Computed values

At the HSE06 level, K4PdSe4S (Pmm2) shows a calculated energy band gap of 1.5 eV.
According to r2SCAN, Fe3CoN (Pm-3m) has a largest atom-resolved magnetic moment of 2.54 Bohr magnetons, a magnetization of 2.16 T, a magnitude of the spin polarization at the Fermi level of 83 % and an energy gain of the FM state over the most stable alternative spin configuration of 94 meV per magnetic atom.
According to PBE, Rb2Sn2O3 (R-3m) has a theoretical density of 4.40 g cm⁻³ and an E_coh of 3.88 eV per atom.
According to PBEsol+DMFT at 600 K with a fixed double counting, paramagnetic, NdMnCoSiC (C2/m) (double counting: fixed, kelvin: 600) (remark: 4f levels left out; 4f moments left out) has a band gap of the paramagnetic state from DMFT of 0.0 eV, a long-time local moment from DMFT of 1.8 Bohr magnetons and a DMFT local moment μ_loc (instantaneous) of 2.57 Bohr magnetons.
At the r2SCAN level, Ge3N4 (P63/mmc) shows a theoretical density of 5.69 g cm⁻³, an energy relative to competing phases of 301 meV atom⁻¹ and an E_coh of 4.26 eV per atom. In experiments on Ge3N4 (rhombohedral, R-3), the density is 5.25 g/cm³ (pycnometry).
According to r2SCAN, Ho2NiPt7 (Pm) has a first-step gravimetric O2 capacity of 0.5 %.
According to r2SCAN, CsZrF5 (P4/mmm) has a ΔHf of -3.8 eV per atom.
At the r2SCAN level, NbZn3Ga3 (R-3m) shows a volume per atom of 17 A^3/atom.
According to r²SCAN+rVV10, VSi2O6 (C2/m) has a calculated energy band gap of 0.5 eV.
According to r2SCAN, LiYSe2 (P4/mmm) has a theoretical density of 4.56 g cm⁻³ and an E_coh of 4.56 eV per atom.
According to r²SCAN+U, Ca2Mn2O5 (Pbam) has a net spin moment of 0.0 μ_B/atom.
At the r2SCAN level, MnRuAs (P-62m) shows an incompressibility of 172 GPa.
According to r²SCAN+rVV10, CsZnAuSe2 (Cmme) has a volume per atom of 28 A^3/atom.
At the PBE level, RhAs (Pnma) shows a ΔHf of -0.5 eV per atom.
According to r²SCAN+U, Ba3Fe2O7 (Cmcm) has a calculated energy band gap of 0.0 eV.
At the HSE06 level, KPtTlH6 (F-43m) shows a calculated energy band gap of 3.3 eV.
At the HSE06 level, La3Mg2SbO9 (P-3c1) shows a calculated smallest valence-to-conduction band separation at the same k-point of 5.72 eV.
According to r²SCAN+U, Co2VO5 (C2/c) has a ΔHf of -1.7 eV per atom.
At the r2SCAN level, SrHgO2 (P63/mcm) shows a ΔHf of -1.7 eV per atom.
According to r2SCAN, SrCd4 (I4/mmm) has a volume per atom of 26 A^3/atom.
According to r2SCAN, MgPd2Al (Fm-3m) has a theoretical density of 7.41 g cm⁻³, an energy relative to competing phases of -2 meV atom⁻¹ and a density of states at the Fermi level of 0.35 per eV per atom.
According to r2SCAN, Cu2WO4 (Fmm2) has a calculated energy band gap of 0.1 eV. Experimentally, Cu2WO4 (P1) has a band gap of 1.97 eV (powder, diffuse reflectance).
According to r2SCAN, Mn2Co3Ge (P-3m1) has a theoretical density of 8.66 g cm⁻³, an E_coh of 4.31 eV per atom and a density of states at the Fermi level of 0.28 per eV per atom.
According to r²SCAN+U, Ni7O8 (Fm-3m) has a largest atom-resolved magnetic moment of 1.66 Bohr magnetons, a magnetization of 0.00 T and an energy gain of the FM state over the most stable alternative spin configuration of -107 meV per magnetic atom.
At the r2SCAN level, InPS4 (I-4) shows a theoretical density of 3.04 g cm⁻³, an energy relative to competing phases of -7 meV atom⁻¹ and an E_coh of 3.43 eV per atom. Measurements on it find a density of 3.16 g/cm³ (tetragonal).
At the r²SCAN+rVV10 level, Mn2F5 (C2/c) shows a net spin moment of 0.0 μ_B/atom.
According to r²SCAN+rVV10, Hf3Bi (P-3m1) has a volume per atom of 24 A^3/atom.
According to r2SCAN, ZnMn3O4 (P21) has an incompressibility of 123 GPa.
At the r²SCAN+U level, Cr2OCl2 (C2/m) shows a volume per atom of 19 A^3/atom.
According to PBE+D3, S4O5F8 (P1) has a calculated energy band gap of 3.5 eV.
According to r2SCAN, HfZr2VAl3 (P-6m2) (spin polarization neglected) has a calculated energy band gap of 0.0 eV.
At the r2SCAN level, LuTaIr2 (Fm-3m) shows a volume per atom of 17 A^3/atom.